According to MACE-MPA-0 (machine-learned potential), Zn substituting for Al in ScFe2Al4 (I4/mmm) (1 in 16) has a ΔE$_{sub}$ of 0.28 eV.

According to r2SCAN+SOC, the (001) surface of Ta8Pt (Fmmm) (20.5 Å film) has a computed energy band gap of 0.00 eV.

According to r2SCAN meta-GGA, Te substituting for I in a sheet of RhClI2 (1 in 16) (remark: doubtful) has an electron affinity of 5.07 eV.

At the optB88-vdW level, C54 titanium digermanide(0 1 0) (Fddd) (10.7 Å thick film) shows an E$_{vac}$ − E$_F$ of 4.72 eV.

At the HSE06 hybrid DFT level, Fe incorporated on the Co sublattice in ScRu$_2$CoGa$_4$ (R$\bar{3}$m) (substituted fraction x = 1/4) shows an electronic DOS in a window of about ±0.4 eV centered on the Fermi energy of 0.312 states/eV per atom.

According to DFT-LDA, NiCu5 (P-3m1) has a computed energy band gap of 0.00 eV.

According to DFT-LDA, MoCuAl$_4$(1 0 1) (P4/mmm) (16.9 Å thick film) has an E$_{vac}$ − E$_F$ of 4.50 eV.

At the AM05 level, Si incorporated on the C sublattice in Ti$_2$AlC MAX phase (P6$_3$/mmc) (substituted fraction x = 1/8) shows an electronic DOS in a window of about ±0.4 eV centered on the Fermi energy of 0.441 states/eV per atom.

At the BEEF-vdW level, In incorporated on the Sn sublattice in CaSnF$_6$ (Fm$\bar{3}$m) (substituted fraction x = 1/4) shows a M$_{tot}$ per cell of 1 μB and a highest spin magnetic moment among all atomic sites of 0.119 μB.

According to SCAN, KAlS2 (C2/c) (remark: doubtful: it includes the strain energy of another functional's geometry) has a formation energy from the elements of -1.51 eV per atom.

At the HSE06 hybrid DFT level, BaPb2Nb2O8 (R3m) shows a computed energy band gap of 4.93 eV.

According to r2SCAN meta-GGA, AsAgSe$_2$ (R$\bar{3}$m) has an atomic volume of 21.4 Å³ per atom. As measured, AsAgSe2 (R-3m) has a volume of 22.54 Å³/atom (diffraction).

At the r2SCAN meta-GGA level, ordered Cd$_{0.4}$Zn$_{0.6}$S$_{0.2}$Se$_{0.8}$(1 0 0) (C2) (9.1 Å thick film) shows a surface energy per unit area of 0.75 J m-2.

At the r2SCAN meta-GGA level, Na incorporated on the Zr sublattice in barium zirconate (I4/mcm) (substituted fraction x = 1/8) shows a computed largest E$_g$ near the Fermi energy of 3.639 eV and a computed E$_{gap}$ (HOMO-LUMO) of 0.000 eV. When undoped BaZrO3 (Pm-3m) is measured, the band gap is 5.02 eV (powder, diffuse reflectance).

According to r2SCAN meta-GGA, the (001) surface of Ag5In4 (P-1) (8.8 Å film) has a surface energy per unit area of 0.70 J m-2.

According to LAK, a neutral O interstitial in YAlGe$_2$O$_7$ (C2) (33-atom simulation cell, with respect to the elemental phases) (remark: doubtful: it includes the strain energy of another functional's geometry) has a formation energy of 1.37 eV.